Calculated properties

formula	symmetry	functional	volume [Å³/atom]	expt.
TlInSiS4	I222	r²SCAN+rVV10	26.4	TlInSiS4 (Pnma): volume = 26.02 Å³/atom (diffraction)